Calculated properties

crystal & symmetry & method & average volume per atom [Å³/atom] & measured \\
\hline
monoclinic C₁₀H₁₄ & P2₁/c & r2SCAN+rVV10 & 8.3 & volume 9.38 Å³/atom (220 K, diffraction) \\
TiNbSi2As2 & P4mm & r2SCAN meta-GGA & 15.9 & - \\
tetragonal strontium gold aluminum germanide (Sr₂Au₄AlGe₃) & P-4m2 & r2SCAN meta-GGA & 21.3 & - \\
tetragonal cesium lanthanum iodide (Cs₃LaI₆) & P4₂/m & r2SCAN+rVV10 & 48.0 & - \\
hexagonal yttrium cobalt phosphide (YCoP) & P6₃/mmc & r2SCAN meta-GGA & 16.9 & - \\
monoclinic rubidium bismuth cadmium telluride (RbBiCdTe₃) & P2₁/m & r2SCAN+rVV10 & 37.6 & - \\
orthorhombic Y-Co-Ni compound YCoNi & Imma & r2SCAN meta-GGA & 15.3 & - \\
tetragonal F2 O1 Sn2 & P4₂/nmc & r2SCAN meta-GGA & 17.3 & F2 O1 Sn2 (C2/m): volume 18.87 Å³/atom (diffraction) \\
DyAlO3 & Pnma & r2SCAN meta-GGA & 10.1 & - \\
tetragonal Cu-In-Al compound Cu₁₅InAl₄ & P4/mmm & r2SCAN meta-GGA & 12.4 & - \\
monoclinic lanthanum manganese iron oxide (La₂MnFeO₆) & C2/m & r2SCAN+U & 12.2 & - \\
rhombohedral Ru-Pt-Al compound Ru₃PtAl₄ & R-3m & r2SCAN meta-GGA & 13.4 & - \\
tetragonal Mg-Zr-Ni compound MgZr₂Ni₂ & P4/mbm & r2SCAN meta-GGA & 17.1 & - \\
hexagonal La-Co-Ni compound LaCo₃Ni₂ & P6/mmm & r2SCAN meta-GGA & 14.3 & - \\
Ta6V7 & R-3m & r2SCAN meta-GGA & 15.6 & - \\
hexagonal Al3 Au1 Hf3 Ni1 Pd1 & P-6 & r2SCAN meta-GGA & 17.0 & - \\